First-principles data

At the r2SCAN meta-GGA level, GaAlSb2 in Cm shows a lattice constant a of 6.249 Å, a lattice constant b of 5.536 Å, a lattice constant c of 6.194 Å, a density of 6.027 g/cm³, a mean distance to the nearest neighbour of 2.803 Å and a β of the conventional cell of 119.0 °.
According to r2SCAN meta-GGA, Ta2V2CN3 in C2/m, monoclinic (remark: doubtful: it includes the strain energy of another functional's geometry) has an energy of formation of -1.06 eV per atom.
According to DFT-LDA, CsKNiF6 in F-43m, cubic has a mean electron mass of 2.91 electron masses.
At the AM05 level, InGaAsP in Pm, monoclinic (remark: doubtful: it includes the strain energy of another functional's geometry) shows an energy relative to the Pmc21 order of 12.89 meV/atom.
According to LDA+U, SrFe2P4O14 in P-1, triclinic (non-spin-polarized) (remark: doubtful: it includes the strain energy of another functional's geometry) has an energy relative to the ferromagnetic start of 2278 meV per Fe atom.
At the PET-OMat-S+D3(BJ) (machine-learned potential) level, In7As3PSb3 in P1 shows an elastic Debye temperature of 216.3 K.
According to HSE06@PBE, In3GaP4 in P-43m, cubic has a computed smallest direct gap of 1.335 eV. Measurements on In0.75Ga0.25P (P63mc) find a band gap of 1.6 eV (nanostructure, 10 K, photoluminescence assigned to band-to-band emission).
According to DFT-LDA, Pb2HfSnO6 in P4/m, tetragonal (remark: doubtful: it includes the strain energy of another functional's geometry) has an energy of formation of -2.37 eV per atom.
According to DFT (PBEsol), wurtzite ZnTe in P63mc has a lowest optical phonon at the zone centre (negative if imaginary) of 44.17 cm⁻¹.
At the PET-OMat-S (machine-learned potential) level, Cd3InPAs2 in P-6m2 (remark: without LO-TO splitting) shows a top optical phonon of 302 cm⁻¹.
At the GFN1-xTB (tight binding) level, Ga2PAs in P3m1 shows a bulk modulus of 63 GPa.
According to CHGNet 0.3.0 (machine-learned potential), Ga2Al2N3As in P3m1, trigonal (+2% [11-20] uniaxial strain) (remark: doubtful: it relaxed to a cell whose proportions differ from the given one's by over 8%) has an energy relative to the unstrained cell of 1.716 meV/atom and a uniaxial stress, positive in tension of 2.113 GPa.
At the MACE-MPA-0 (machine-learned potential) level, InGa2AlO6 in Cm (+0.8% biaxial strain in the (001) plane) shows an energy relative to the unstrained cell of 1.297 meV/atom and a mean in-plane stress, positive in tension of 2.219 GPa.
At the DFT-LDA level, an ultrathin sheet of MnBr2 (manganese(II) bromide) (with the lattice vectors of FeBr2) shows a net moment of 1.67 μB per atom.
According to DFT-LDA, MoSeTe in P-6m2, hexagonal (under biaxial strain of +3.6% in the (0001) plane) has a lowest optical phonon at the zone centre (negative if imaginary) of 31.62 cm⁻¹.
According to HSE06 hybrid DFT, cubic perovskite barium zirconate (with the lattice vectors of PbZrO3) has a computed band gap of 4.57 eV. Measurements on unstrained BaZrO3 (cubic perovskite, Pm-3m) find a band gap of 5.3 eV.
At the r2SCAN meta-GGA level, titanium dioxide-II (-3% [010] uniaxial strain) shows a hole mass (harmonic mean over directions) of 1.867 m_e, an energy relative to the unstrained cell of 7.243 meV/atom and a uniaxial stress, positive in tension of -7.267 GPa. In the lab, unstrained TiO2 (anatase, I41/amd) shows a hole mass of 0.8 m_e (298 K).
According to GFN1-xTB (tight binding), SiGe in Imm2, orthorhombic (+0.8% [100] uniaxial strain) has a computed band gap of 0.24 eV. In the lab, Si0.5Ge0.5 (alloy, amorphous) shows an optical gap of 1.45 eV (film, hydrogenated a-Si,Ge:H, about 50 at.% Ge, glow discharge, Tauc plot).
At the revPBE level, TaRuC2 in P-6, hexagonal shows a density of states within about 0.4 eV of the Fermi level of 0.474 states/eV per atom.
At the MACE-MPA-0 (machine-learned potential) level, ZnZrO2Se in P4/mmm shows an energy of formation of -1.75 eV per atom.
According to DFT-LDA, B1 cadmium telluride (with the lattice vectors of HgTe) has a density of states within about 0.2 eV of the Fermi level of 0.432 states/eV per atom, a mean Fermi velocity of 5.961 10⁵ m/s, a shear modulus (Hill average) of 26.61 GPa, a Young's modulus (Hill average) of 70.32 GPa, an elastic constant C12 of 33.62 GPa and an elastic constant C44 of 17.58 GPa. When unstrained CdTe (F-43m) is measured, the shear modulus is 14.2 GPa. When unstrained CdTe (zincblende, F-43m) is measured, the Young's modulus is 37 GPa.
At the vdW-DF level, Sn2Si3CGe4 in Imm2, orthorhombic (under biaxial strain of -1% in the (001) plane) shows a density of states within about 0.2 eV of the Fermi level of 0.100 states/eV per atom, an energy relative to the unstrained cell of 1.654 meV/atom and a mean in-plane stress, positive in tension of -1.130 GPa.
At the MACE-MPA-0 (machine-learned potential) level, VWC2 in Pmm2, orthorhombic shows a volume of 9.8 Å³ per atom.
At the DFT (PBE) level, Cs2Se3 in Cmc2_1, orthorhombic shows a mean electron mass of 0.55 electron masses.
According to DFT (PBEsol), HfZrNi6 in P-6m2 has a volume of 12.5 Å³ per atom.
According to r2SCAN meta-GGA, C15 CaPd2 in Fd-3m, cubic (under 4 GPa) has a volume of 18.2 Å³ per atom.
At the revPBE+D3(BJ) level, tetragonal SiS2 in I-42d (+1.6% biaxial strain in the (001) plane) (remark: doubtful: it relaxed to a cell whose proportions differ from the given one's by over 8%) shows a lowest optical phonon at the zone centre (negative if imaginary) of 141.0 cm⁻¹.
At the RPBE level, AlAg in P4/nmm, tetragonal shows a density of states within about 0.2 eV of the Fermi level of 0.280 states/eV per atom and a mean Fermi velocity of 9.806 10⁵ m/s.
At the r2SCAN meta-GGA level, wurtzite InP in P63mc (+1.5% uniaxial strain along [0001]) shows a volume of 26.0 Å³ per atom. Measurements on unstrained InP (F-43m) find a volume of 25.27 Å³/atom (diffraction).
At the DFT (PBE) level, Co2Ni2CuPd in P3m1, trigonal (-2% [0001] uniaxial strain) shows a net moment of 0.82 μB per atom.
At the DFT-LDA level, HgZnSTe in P3m1, trigonal shows an energy of formation of -0.31 eV per atom.
At the DFT (PBEsol) level, Ta3Mo2CrN6 in P3m1 (-0.5% biaxial strain in the (0001) plane) shows a volume of 9.8 Å³ per atom.